r2SCAN gives MgNbNi2Sn2 in R3m a ρλ along the worst axis of 72.7 ×10⁻¹⁶ Ω m².

r2SCAN predicts that tetragonal Ca1 Mg4 Si3 in #123 has a ħω_p (intraband, unscreened) of 1.99 eV, a minimum unscreened plasma energy over polarizations of 1.77 eV, a lowest-energy plasmon of 13.52 eV, a solar absorptance of an opaque sample of 56 %, a luminous transmittance T_lum for a 10 nm thin film of 20 % and a bandwidth of hyperbolic dispersion of 0.01 eV.

r2SCAN+SOC gives rhombohedral Bi1 Cu1 P2 Se6 in #148 a r2SCAN band gap with spin-orbit coupling of 1.03 eV. In the lab, Bi1 Cu1 P2 Se6 (P-31c) shows a band gap of 1.2 eV (powder, 295 K, diffuse reflectance).

r2SCAN+rVV10 gives orthorhombic Ba4 Bi8 In1 in #25 a ρλ along the worst axis of 127 ×10⁻¹⁶ Ω m².

r2SCAN gives the 119Sn Mössbauer spectrum of monoclinic Sn2 Zn4 Zr3 in #12 a Sn Mössbauer shift δ (w.r.t. CaSnO3 or SnO2) of 1.60 mm/s, a Mössbauer quadrupole splitting of tin of -0.29 mm/s, a main component Vzz of the EFG tensor at Sn of 3.32 ×10²¹ V/m² and an EFG asymmetry parameter η at the Sn site of 0.49.

r2SCAN gives tetragonal Ga1 N1 Ti2 Zr1 in #123 a second-order elastic constant C11 of 287 GPa, a second-order elastic constant C12 of 142 GPa, a second-order elastic constant C13 of 69.3 GPa, a second-order elastic constant C33 of 318 GPa, a second-order elastic constant C44 of 45.8 GPa and a second-order elastic constant C66 of 103 GPa.

r2SCAN+rVV10 gives rhombohedral ordered K0.625Na0.375Br in #166 a ⟨V_Bader⟩(K) of 21.2 Å3, a ⟨V_Bader⟩(Na) of 10.2 Å3 and a ⟨V_Bader⟩(Br) of 45.7 Å3.

r2SCAN gives tetragonal Pt1 Rh2 Ru1 in #123 a first-neighbor distance r(Ru–Rh) of 2.65 Å and a closest Pt–Pt contact distance of 2.70 Å.

r2SCAN+U+rVV10 gives tetragonal Br4 Rb2 V1 in #139 a main component Vzz of the EFG tensor at Rb of -0.81 ×10²¹ V/m², an EFG asymmetry parameter η at the Rb site of 0.00, a magnitude of the Rb quadrupole coupling constant of 2.62 MHz, a maximum rubidium nuclear quadrupole resonance (NQR) frequency of 1.31 MHz, a main component Vzz of the EFG tensor at V of -1.52 ×10²¹ V/m² and an EFG asymmetry parameter η at the V site of 0.00.

r2SCAN+rVV10 gives monoclinic Au1 Se4 Sn2 in #9 a bare plasma frequency ωpl of 2.60 eV, a root mean square (RMS) electron velocity on the Fermi surface of 5.29 ×10⁵ m/s, a ρλ of 38.5 ×10⁻¹⁶ Ω m², an ωp,min of 2.27 eV, a largest principal plasma frequency of 2.76 eV and a ρλ along the most favorable axis of 34.7 ×10⁻¹⁶ Ω m².

r2SCAN+rVV10 gives Tl5I4Br in Immm an electron effective mass along [100] of 0.35 m₀, an electron effective mass along [010] of 0.35 m₀ and an electron effective mass along [001] of 0.43 m₀.

r2SCAN gives monoclinic C2 S1 Y2 in #15 (remark: metallic, and in good metals electrons carry most of the heat) a ratio of bulk modulus to shear modulus of 1.64, a longitudinal sound velocity of 6.23 km s⁻¹, a transverse elastic wave velocity vt of 3.62 km s⁻¹, a Debye-averaged speed of sound of 4.01 km s⁻¹, a Debye temp. of 463 K and a glass limit of κ_lat of 1.1 W/mK.

r2SCAN predicts that rhombohedral Au2 Rh2 Zn3 in #166 has an absorption cross section per unit volume of a small sphere in water from 400 to 700 nm of 17 μm²/μm³ and an absorption cross section per unit volume of a small sphere in water from 700 to 1350 nm of 5.0 μm²/μm³.

r2SCAN gives hexagonal C1 Ge1 Ti1 V1 in #187 a density of electronic states at εF of 0.49 per eV per atom.

r2SCAN predicts that monoclinic Cu2 Se2 Te1 Zr1 in #12 has a ⟨V_Bader⟩(Cu) of 14.4 Å3, a ⟨V_Bader⟩(Zr) of 14.1 Å3, a ⟨V_Bader⟩(Te) of 36.5 Å3 and a ⟨V_Bader⟩(Se) of 27.8 Å3.

r2SCAN+U predicts that tetragonal Ce1 Cl2 La1 O2 in #99 has an average partial charge on lanthanum by Bader partitioning of 2.13 e, an average partial charge on cerium by Bader partitioning of 2.12 e, an average partial charge on oxygen by Bader partitioning of -1.34 e and an average partial charge on chlorine by Bader partitioning of -0.79 e.